compound & symmetry & method & result \\
\hline
IrFe₃Ba₂As₄ & Ibam & r2SCAN & max. atomic moment 2.90 Bohr magnetons; saturation magnetic polarisation Js 0.00 T; spin polarization ratio at the Fermi energy (absolute value) 0.00 %; FM stabilisation energy against the most favourable competing order -203 meV per magnetic atom \\
cobalt ditelluride & Pa-3 & derived from a Pourbaix diagram (r2SCAN, with tabulated energies of ions and oxides) & highest energy above the Pourbaix hull per Co atom at pH 0 for potentials from −0.2 to 0.2 V 0.95 eV \\
WIrSe₅ & P2₁/c & r2SCAN+rVV10 & heat of formation -0.40 eV atom⁻¹ \\
LaCs₂F₅(110) surface & Pnma & r2SCAN & γ_surf 0.31 J m-2 \\
TiCaP₂O₆ & P-3m1 & r2SCAN+U & heat of formation -2.55 eV atom⁻¹ \\
SnGe₂O₅ & Cmmm & r2SCAN+rVV10 & cell volume per atom 10.6 Å³ per atom \\
PtPd₂Zr(010) surface & Cmcm & r2SCAN & γ_surf 1.76 J m-2 \\
Ga₃Cr₂Si & C2/m & r2SCAN & ρ_calc 6.15 g/cm^3; ΔE vs. competing phases 112 meV per atom; cohesive energy Ec 3.40 eV atom⁻¹; N(EF) 0.33 per eV per atom \\
ZrMg₂O₄ & P2/c & r2SCAN & heat of formation -3.16 eV atom⁻¹ \\
Ni3GaP3 & P63/mmc & r2SCAN+rVV10 & ρ_calc 6.06 g/cm^3; ΔE vs. competing phases 303 meV per atom; cohesive energy Ec 4.27 eV atom⁻¹; N(EF) 0.48 per eV per atom \\
HgK₂Te₂ & I-42d & r2SCAN+rVV10 & cell volume per atom 36.3 Å³ per atom \\
sodium niobate & Fd-3m & r2SCAN & magnetic moment per atom 0.00 μB/atom \\
CuY₃O₅ & P2₁/m & r2SCAN & cell volume per atom 14.2 Å³ per atom \\
AuPdV & C2 & r2SCAN & ρ_calc 12.69 g/cm^3; cohesive energy Ec 4.27 eV atom⁻¹; N(EF) 0.562 per eV per atom \\
V₂BeO₆(100) surface & P4₃2₁2 & r2SCAN & γ_surf 0.48 J m-2 \\
Fe₆MoTi₂ & P6₃/mmc & PBEsol+DMFT at 600 K with a fixed double counting, paramagnetic & paramagnetic DMFT band gap 0.0 eV; DMFT mass renormalization 1.97; linear specific-heat coefficient γ (DMFT, per f.u.) 90.5 mJ/(mol K²); max. local √⟨m_z²⟩ (DMFT) 2.01 Bohr magnetons; largest long-lived local moment along one axis in paramagnetic DMFT 0.86 Bohr magnetons \\